{"formula": "MgNiCr₄S₈", "sg": "I4̄m2, No. 119", "xc": "r²SCAN", "V/N [Å^3/atom]": 17.9}
{"formula": "Na2GaBO4", "sg": "P21/c", "xc": "r²SCAN", "V/N [Å^3/atom]": 10.6}
{"formula": "Zr2TiO6", "sg": "P21/c", "xc": "r2SCAN+rVV10", "V/N [Å^3/atom]": 11.2}
{"formula": "Al₂MoTe₄", "sg": "C2/m, No. 12", "xc": "r2SCAN+rVV10", "V/N [Å^3/atom]": 33.2}
{"formula": "Fe₄CoAl₄Si", "sg": "Pm, No. 6", "xc": "r²SCAN", "V/N [Å^3/atom]": 11.8}
{"formula": "BPS₄", "sg": "I4̄, No. 82", "xc": "r²SCAN", "V/N [Å^3/atom]": 19.1, "measured": "BPS4 (I222): volume 22.15 Å³/atom (diffraction)"}
{"formula": "Ga3AlO6", "sg": "C2/c", "xc": "r²SCAN", "V/N [Å^3/atom]": 10.1}
{"formula": "HfMo₃O₆", "sg": "P1̄, No. 2", "xc": "r²SCAN", "V/N [Å^3/atom]": 11.7}
{"formula": "Sn₂NbTe₆", "sg": "P6₃/mmc, No. 194", "xc": "r2SCAN+rVV10", "V/N [Å^3/atom]": 31.0}
{"formula": "MgCo3Zn2", "sg": "P4/mmm", "xc": "r²SCAN", "V/N [Å^3/atom]": 13.1}
{"formula": "LiV₄TlC₄₂S₈", "sg": "P3, No. 143", "xc": "GGA-PBEsol", "V/N [Å^3/atom]": 12.8}
{"formula": "Zr2S5", "sg": "P21/m", "xc": "r2SCAN+rVV10", "V/N [Å^3/atom]": 21.8}
{"formula": "BeCN₂", "sg": "Cc, No. 9", "xc": "r²SCAN", "V/N [Å^3/atom]": 7.2}
{"formula": "AgP₃", "sg": "I4̄2d, No. 122", "case": "ISPIN = 1", "xc": "r2SCAN+rVV10", "V/N [Å^3/atom]": 19.3}
{"formula": "Sc₆Zr₃Ru₄Cd₂Zn₃", "sg": "P3̄m1, No. 164", "xc": "r2SCAN+rVV10", "V/N [Å^3/atom]": 18.2}
{"formula": "Li₂Ti₃VN₆", "sg": "Pm, No. 6", "xc": "r²SCAN", "V/N [Å^3/atom]": 10.8}
{"formula": "HfZr₂Ta₂Al₂Si", "sg": "Cmcm, No. 63", "xc": "r²SCAN", "V/N [Å^3/atom]": 18.6}
{"formula": "CaFe₂(CO₃)₄", "sg": "R3̄, No. 148", "xc": "r2SCAN+U", "V/N [Å^3/atom]": 10.7}
{"formula": "BiNbReO6", "sg": "P21", "xc": "HSE", "V/N [Å^3/atom]": 13.5}
{"formula": "CsKNaSb", "sg": "P3̄m1, No. 164", "xc": "HSEsol", "V/N [Å^3/atom]": 40.2}
{"formula": "Gd₃In₅O₁₂", "sg": "P3̄m1, No. 164", "xc": "r²SCAN", "V/N [Å^3/atom]": 14.3}
{"formula": "Zn₂Ru₂O₅", "sg": "Cmc2₁, No. 36", "xc": "r²SCAN", "V/N [Å^3/atom]": 10.8}
{"formula": "VPd₂", "sg": "Cmcm, No. 63", "xc": "r²SCAN", "V/N [Å^3/atom]": 14.4, "measured": "VPd2 (Immm): volume 14.18 Å³/atom (diffraction)"}
{"formula": "Al₂RhSe₅", "sg": "C2/m, No. 12", "xc": "r²SCAN", "V/N [Å^3/atom]": 22.2}
{"formula": "Tb9Er9CrFe2Te6", "sg": "P-62m", "xc": "r²SCAN", "V/N [Å^3/atom]": 26.7}
{"formula": "monoclinic MoO2", "sg": "P21/c", "xc": "r2SCANh", "V/N [Å^3/atom]": 10.9, "measured": "volume 10.96 Å³/atom (diffraction)"}
{"formula": "Na₂OsF₇", "sg": "Fd3̄m, No. 227", "xc": "r²SCAN", "V/N [Å^3/atom]": 13.1}
{"formula": "ZrB₂P₂", "sg": "P6̄m2, No. 187", "xc": "r²SCAN", "V/N [Å^3/atom]": 13.2}
{"formula": "La₄CuP₄O", "sg": "Cm, No. 8", "xc": "r2SCAN+rVV10", "V/N [Å^3/atom]": 23.3}
{"formula": "BiCuVO₆", "sg": "P1̄, No. 2", "xc": "r2SCAN+rVV10", "V/N [Å^3/atom]": 13.7}
{"formula": "Pd₂Pt₂In", "sg": "C2/c, No. 15", "xc": "r²SCAN", "V/N [Å^3/atom]": 15.9}
{"formula": "CaMo₄Au₂", "sg": "Cmmm, No. 65", "xc": "r²SCAN", "V/N [Å^3/atom]": 18.0}